DFT results

crystal	space group	system	method	volume [Å³/atom]	observed
ordered Ga0.5Al0.5As	Pmc21	-	PET-OMat-S (machine-learned potential)	24	-
SnWO5	I4mm	-	GGA-PBEsol	19	-
ordered Si0.125Ge0.875	Amm2	-	DFT-LDA	22	-
BaSeO4	F-43m	-	GGA-PBEsol	18	BaSeO4 (Pnma): volume = 15.63 Å³/atom (293 K, diffraction)
Ge2 La3 N3 O4	I-4m2	-	GGA-PBE	13	-
RuIr2Si6	I4/mmm	-	PET-OMat-S (machine-learned potential)	16	-
Al1 Ga6 In1 P8	Pm	uniaxial [010] strain of -0.8%	CHGNet 0.3.0+D3(BJ) (machine-learned potential)	21	-
Al1 O4 Sb1	P3121	biaxially strained by -1.5% in the (0001) plane	PBE+D3	14	-
beta-LiAl	Fd-3m	-	GGA-PBEsol	16	-
PtSeTe	P3m1	-	rVV10	24	-
Hf1 Mo1 N3 Nb1	Imm2	external pressure of 16 GPa	PET-OMat-S (machine-learned potential)	11	-
Co2ZrSi2	I4/mmm	-	GGA-PBE	14	-